First-principles data

At the LDA+U level, the (001) baddeleyite-type TiO2 surface (#14) (9.9 Å slab) (remark: doubtful: it includes the strain energy of another functional's geometry) shows a surface energy σ of 1.70 J/m2. In experiments on TiO2 (rutile, P42/mnm), the mean surface energy is 2.2 J/m² (surface enthalpy).
According to DFT (PBE), a neutral P-on-In antisite in In4P3N (P-43m) (32-atom cell) has an average nearest-neighbor outward relaxation at the defect site of -0.045 Å and a greatest distance moved by any host atom of 0.334 Å.
At the DFT (PBEsol) level, the (001) cubic S surface (#221) (20.3 Å slab) (remark: doubtful: the cells may differ in a second way, such as a distortion that only some of them made, so their differences needn't come from the stated change) shows an average nearest-neighbour interatomic distance of 2.394 Å, a separation of the film's two opposite outermost atomic planes of 18.20 Å and a minimum interatomic distance of 2.250 Å.
At the HSE06@PBE level, a freestanding sheet of rhombohedral B2O3 (#167) (3-layer) shows a calculated Eg^dir of 7.239 eV.
At the DFT (PBEsol) level, a substitutional nickel impurity at the manganese site in tetragonal SrMnCoAs2 (#119) (1/5 substitution) shows an electronic density of states near the Fermi level (within about 0.4 eV) of 0.701 states/eV per atom, a degree of spin polarisation around EF of -11.60 %, a total spin moment per cell of 2.412 Bohr magnetons and a largest on-site spin moment of 1.153 Bohr magnetons.
According to DFT (PBEsol), the (100) surface of HfO2 (P42/nmc) (3.6 Å film) has an electron affinity (EA) of 2.39 eV. Experiment gives HfO2 (phase not stated) an electron affinity of 2.7 eV.
At the hybrid DFT (HSE06) level, the (110) zinc-blende CuCl surface (#216) (5.6 Å slab) shows an electron affinity (EA) of 3.48 eV.
At the DFT (r2SCAN) level, chalcopyrite-type LiPN2 (remark: doubtful: it includes the strain energy of another functional's geometry) shows a formation energy of -1.02 eV/atom.
At the HSE06@PBE level, trigonal MgZn2O3 (#156) shows a calculated bandgap of 3.06 eV. When MgZn2O3 (alloy, P63mc) is measured, the band gap is 3.99 eV (film, optical transmission).
According to DFT (PBEsol), rhombohedral NaBiSSe (#160) has a calculated Eg^dir of 1.368 eV.
According to revTPSS, monoclinic Ta2NbWO6 (#8) (remark: doubtful: it includes the strain energy of another functional's geometry) has a formation energy of -2.00 eV/atom.
According to PBE+D3(BJ), a substitutional chlorine impurity at the sulfur site (next to 3 Mo) in hexagonal TaMoS4 (#187) (1/16 substitution) has an a of 3.228 Å, a c-axis length of 11.89 Å, an avg. dopant–NN distance (3 neighbors) of 2.481 Å and a volumetric strain based on volume per atom of -0.877 %.
According to PET-OMAD-S (machine-learned potential), monoclinic Ga2Te2S (#9) has a Debye characteristic temperature from elastic data of 172.2 K.
At the DFT (r2SCAN) level, cubic YAl2 (#227) shows an a of 7.850 Å. Measurements on YAl2 (Fd-3m) find a = 7.864 Å (X-ray diffraction).
According to DFT (PBE), a neutral oxygen-site vacancy (site 2 of 8) in monoclinic ordered Mg0.125Zn0.875O (#6) (32-atom supercell) has an average nearest-neighbor outward relaxation at the defect site of -0.133 Å and a greatest distance moved by any host atom of 0.279 Å.
According to DFT (PBE), a substitutional aluminum impurity at the silicon site (site 1 of 2) in orthorhombic MgSiO3 (#44) (16.7% Al substitution) (remark: doubtful) has a total spin moment per cell of 0.008 Bohr magnetons and a largest on-site spin moment of 0.002 Bohr magnetons.
According to DFT (PBEsol), the (11-20) hexagonal Co3Ge2 surface (#187) (7.7 Å slab) has an average nearest-neighbour interatomic distance of 2.331 Å, a separation of the film's two opposite outermost atomic planes of 6.103 Å and a minimum interatomic distance of 2.221 Å.
At the vdW-DF2 level, the (001) rock-salt HfC surface (11.5 Å slab) shows an electronic density of states near the Fermi level (within about 0.2 eV) of 0.148 states/eV per atom.
At the DFT (r2SCAN) level, monoclinic ordered Hf0.4Zr0.6S2 (#12) (remark: doubtful: differences from other cells or methods may come from unequal k-meshes, smearings or other settings) shows a directionally averaged hole effective mass (harmonic mean) of 0.801 m₀.
According to DFT (r2SCAN), the (100) orthorhombic Pb2SnSeTe2 surface (#44) (8.9 Å slab) has an electron affinity (EA) of 3.77 eV.
At the WC level, the (11-20) surface of GaAlNP (P3m1) (3.5 Å film) (remark: doubtful: it includes the strain energy of another functional's geometry) shows a surface energy σ of 0.66 J/m2.
At the SevenNet-l3i5+D3(BJ) (machine-learned potential) level, rhombohedral ordered Cs1.5Rb0.5O (#166) shows a VRH shear modulus G of 4.40 GPa, a VRH Young's modulus of 11.96 GPa, an elastic stiffness coefficient c11 of 25.43 GPa, an elastic stiffness coefficient c12 of 11.99 GPa, an elastic stiffness coefficient c13 of 8.99 GPa and an elastic stiffness coefficient c33 of 18.08 GPa.
According to DFT (PBE), Zn substituting for Fe in CoFe (R-3m) (1 in 16) has an electronic density of states near the Fermi level (within about 0.4 eV) of 1.147 states/eV per atom, a degree of spin polarisation around EF of -45.75 %, a total spin moment per cell of 62.74 Bohr magnetons and a largest on-site spin moment of 2.486 Bohr magnetons.
According to DFT (LDA), the (111) antifluorite Na2Te surface (8.4 Å slab) has an ionization potential (IP) of 4.16 eV.
According to DFT (PBEsol), a substitutional phosphorus impurity at the oxygen site (next to 1 Ti and 2 Zr) in orthorhombic ordered Zr0.5Ti0.5O2 (#26) (1/16 substitution) has a ΔE_sub of 6.51 eV.
According to r²SCAN+D3(BJ)-ATM, Ta substituting for Sn in SnGe2O6 (C2) (1 in 4) has a ΔE_sub of -3.16 eV.
According to DFT (LDA), a sheet of SiC (P-6m2) (1 layer) has an electron affinity (EA) of 2.75 eV. Experiment gives SiC (4H, P63mc) an electron affinity of 3.2 eV.
At the DFT (PBE) level, N substituting for O (6-fold site) in Na3BiO4 (Cmmm) (under -0.8% of biaxial strain in the (001) plane (on the ordered crystal's own axes), 6.25% N) shows a total spin moment per cell of 1 Bohr magnetons and a largest on-site spin moment of 0.531 Bohr magnetons.
According to MACE-MPA-0 (machine-learned potential), SrCaBrCl3 (R3m) has a VRH shear modulus G of 9.34 GPa, a VRH Young's modulus of 25.64 GPa and a highest Γ-point phonon frequency of the simulation cell of 174.9 1/cm.
At the PET-OMAD-S (machine-learned potential) level, monoclinic Al10As2Sb3P5 (#6) shows a formation energy of -0.36 eV/atom.
According to PBE+D3(BJ), a neutral single vacancy in trigonal Te (27-atom host supercell, chemical potentials taken from the elemental phases) (remark: doubtful) has an energy of formation of 1.05 eV. In the lab, Te (P3121) shows a vacancy formation energy of 0.8 eV (single crystal, approximate, from quenched-in acceptor concentration attributed to vacancies, quenching).
According to DFT (PBEsol), rhombohedral ordered Si0.5Ge0.25Sn0.25 (#160) has a formation energy of 0.11 eV/atom.